Formula, Space group, System, Functional, Result, measured
θ-CuGa2, -, +1% axial strain in the [110] direction, CHGNet 0.3.0 (machine-learned potential), volume 16.3 Å³ per atom, unstrained CuGa2 (P4/mmm): volume = 15.59 Å³/atom (diffraction)
Ba3Zr2O7, I4/mmm, -, GGA-PBEsol, density 6.139 g/cm³; mean distance to the nearest neighbour 2.257 Å; lattice constant a 4.189 Å; lattice constant c 21.78 Å; mean distance from the O site to its first shell of neighbours 2.097 Å, -
ordered Sn0.5Si0.5, "Pmma, orthorhombic", -, GGA-PBEsol, density of states within about 0.2 eV of the Fermi level 0.144 states/eV per atom, -
Cs3Rb3CoO4, "P6_3mc, hexagonal", -, PBE+U, lattice constant a 9.440 Å; lattice constant c 7.193 Å, -
ordered Ge0.25Si0.75, "R3m, rhombohedral", "biaxial ε_∥ = -1.5%, (0001) plane", LDA, volume 19.6 Å³ per atom, -
NbAl2, Fm-3m, -, GGA-PBE, volume 20.3 Å³ per atom, -
ordered Zr0.75Hf0.25O2, "Amm2, orthorhombic", -3% axial strain in the [100] direction, HSE06@PBE, calculated band gap 6.10 eV, -
NbWMo2S8, "Pmm2, orthorhombic", -, optB88-vdW, density of states within about 0.4 eV of the Fermi level 0.228 states/eV per atom, -